First-principles data

crystal & space group & case & theory & remark & V/N [Å^3/atom] & experiment \\
\hline
Au4 W1 & I4/m, tetragonal & - & PET-OMat-S (machine-learned potential) & - & 17.5 & - \\
Ba2 Bi1 Cu4 Sn3 & P-4m2, tetragonal & - & r²SCAN & - & 24.1 & - \\
Ge1 O6 Ta1 Y1 & P-31m, trigonal & - & HSE & - & 12.2 & - \\
ordered Hf0.5Ti1.5CoAu & Cm, monoclinic & at 10 gigapascals & r²SCAN & - & 14.9 & - \\
Cl2 O1 & I41/amd, tetragonal & - & rev-vdW-DF2 & - & 20.6 & - \\
CsHBr2 & I4/mcm & - & r²SCAN & - & 35.0 & - \\
PtS2 & R-3m & at 2 GPa & rev-vdW-DF2 & - & 20.9 & PtS2 (P-3m1) at ambient pressure: volume 18.26 Å³/atom (diffraction) \\
ordered Sc2Cd0.5Zn0.5Cu & R-3m, rhombohedral & - & PET-OMat-S (machine-learned potential) & - & 18.9 & - \\
Au2 Ba1 Mg2 & I4/mmm, tetragonal & +1.5% uniaxial deformation along [001] & GGA-PBEsol & - & 24.5 & - \\
Cu3 Mo5 Ni2 & Cm, monoclinic & at 10 gigapascals & r²SCAN & - & 12.9 & - \\
ScAlN2 & R-3m & - & PET-MAD-S 1.6 (machine-learned potential) & - & 9.7 & - \\
Mg5Ag6Al & Immm & - & PET-MAD-S 1.6 (machine-learned potential) & - & 17.6 & - \\
C5 Hf1 Nb1 Ta2 Zr1 & Imm2, orthorhombic & - & PET-OMAD-S (machine-learned potential) & - & 11.5 & - \\
In1 Ti1 Zn1 & P63/mmc, hexagonal & - & r²SCAN & - & 17.5 & - \\
Bi2 Cl8 Hg3 S2 & C2/m, monoclinic & - & rev-vdW-DF2 & - & 27.0 & volume 26.40 Å³/atom (293 K, diffraction) \\
As2 La2 Pd1 & P63/mmc, hexagonal & at 0.5 gigapascals & WC & - & 24.5 & - \\
Ge2 Mn6 P1 & P-62m, hexagonal & non-spin-polarized & r²SCAN & - & 11.2 & - \\
W3Si5C8 & P3m1 & - & PET-OMat-S (machine-learned potential) & - & 11.4 & - \\
Al5 Co2 Ni1 Pt1 Ru1 & Amm2, orthorhombic & - & r²SCAN+rVV10 & - & 12.4 & - \\
open-framework Si (Si24) & Cmcm & - & SCC-DFTB (tight binding) & - & 22.0 & Si (Fd-3m): volume 20.02 Å³/atom (diffraction) \\
C11H17NS3 & P1, triclinic & - & rVV10 & - & 9.7 & - \\
Mo1 Pb1 V2 & Ama2, orthorhombic & - & SevenNet-0 (machine-learned potential) & - & 16.3 & - \\
cubic Laves phase YCo2 & - & biaxial ε∥ = +1.6%, (111) plane & MACE-MPA-0 (machine-learned potential) & - & 15.6 & unstrained YCo2 (Fd-3m): volume 15.65 Å³/atom (diffraction) \\
Ag3 As1 S4 & Pmn21, orthorhombic & at 0.5 gigapascals & HSE & - & 22.8 & Ag3 As1 S4 (Pmn21) at ambient pressure: volume 22.33 Å³/atom (diffraction) \\
F6 Mo1 Ni1 & R-3, rhombohedral & +1.2% uniaxial deformation along [0001] & MACE-MPA-0 (machine-learned potential) & - & 14.3 & - \\
Cd1 Ge1 I4 & C2/m, monoclinic & - & BEEF-vdW & - & 40.6 & - \\
Al3 Co2 Ni3 & Amm2, orthorhombic & at 7.5 gigapascals & BEEF-vdW & - & 11.3 & - \\
Ag2S3 & R-3m & at 5 GPa & HSE06+D3(BJ) & - & 16.1 & - \\
O2 Pr2 Se1 & P-3m1, trigonal & - & MS-B86bl & - & 19.5 & volume 19.66 Å³/atom (diffraction) \\
ordered RbO4I0.5Br0.5 & I-4m2, tetragonal & at 5 gigapascals & r²SCAN & - & 16.6 & - \\
C12H4I4O2S4 & P-1, triclinic & at 3 gigapascals & rVV10 & - & 14.8 & C12H4I4O2S4 (P-1) at ambient pressure: volume 17.76 Å³/atom (300 K, diffraction) \\
Au2 Co1 Ni3 Si6 & P4mm, tetragonal & - & MACE-MPA-0 (machine-learned potential) & doubtful: it relaxed to a cell whose proportions differ from the given one's by over 8% & 13.0 & - \\